{"formula": "Sn3Ge5", "sg": "Pm", "case": "at 2 GPa", "xc": "r2SCAN+D3(BJ)", "volume [Å³ per atom]": 26.1}
{"formula": "SnSiO3", "sg": "Pm-3m", "xc": "DFT (PBE)", "volume [Å³ per atom]": 10.2}
{"formula": "NaBaTiBiO6", "sg": "F-43m", "case": "-2% uniaxial strain along [001]", "xc": "PET-OMAD-S (machine-learned potential)", "volume [Å³ per atom]": 13.1}
{"formula": "β-Si3N4", "sg": "P63/m", "case": "started as P63/m", "xc": "GFN1-xTB (tight binding)", "volume [Å³ per atom]": 11.3, "lab value": "volume = 10.42 Å³/atom (diffraction)"}
{"formula": "Rb₂PdI₆ (rubidium hexaiodopalladate)", "sg": "Fm3̄m", "xc": "WC", "volume [Å³ per atom]": 37.2, "lab value": "volume = 38.87 Å³/atom (diffraction)"}
{"formula": "Ba₂Sb₂O₅", "sg": "P2₁/c", "case": "(001)-plane biaxial strain: +2%", "xc": "CHGNet 0.3.0 (machine-learned potential)", "volume [Å³ per atom]": 19.8}
{"formula": "orthorhombic zinc silicon nitride", "case": "-3% strain applied along the [001] axis", "xc": "DFT (PBEsol)", "volume [Å³ per atom]": 10.1}
{"formula": "Pd₅RuGe₃", "sg": "Amm2", "xc": "DFT (PBEsol)", "volume [Å³ per atom]": 14.7}
{"formula": "MoRe₂O₉", "sg": "P4/mmm", "case": "(100)-plane biaxial strain: +2%", "xc": "DFT (PBE)", "volume [Å³ per atom]": 14.0}
{"formula": "Ru4Ir", "sg": "Cm", "case": "+3% uniaxial strain along [010]", "xc": "DFT (PBEsol)", "volume [Å³ per atom]": 13.7}
{"formula": "HfZrPd₂Al₂", "sg": "P6̄2m", "xc": "PET-OMat-S (machine-learned potential)", "volume [Å³ per atom]": 17.8}
{"formula": "Sr₂HfZrO₆", "sg": "Amm2", "xc": "DFT (PBE)", "volume [Å³ per atom]": 14.4}
{"formula": "RuCoPtNi", "sg": "Pmmm", "xc": "WC", "volume [Å³ per atom]": 12.5}
{"formula": "NbMoN₂", "sg": "P3m1", "case": "P = 8 GPa", "xc": "DFT (PBEsol)", "volume [Å³ per atom]": 11.9}
{"formula": "InAl₂As₃", "sg": "Cm", "xc": "DFT (PBEsol)", "volume [Å³ per atom]": 24.5}
{"formula": "zinc-blende aluminum nitride", "case": "(001)-plane biaxial strain: +0.8%", "xc": "DFT (r2SCAN)", "volume [Å³ per atom]": 10.5, "lab value": "unstrained AlN (P63mc): volume = 10.43 Å³/atom (diffraction)"}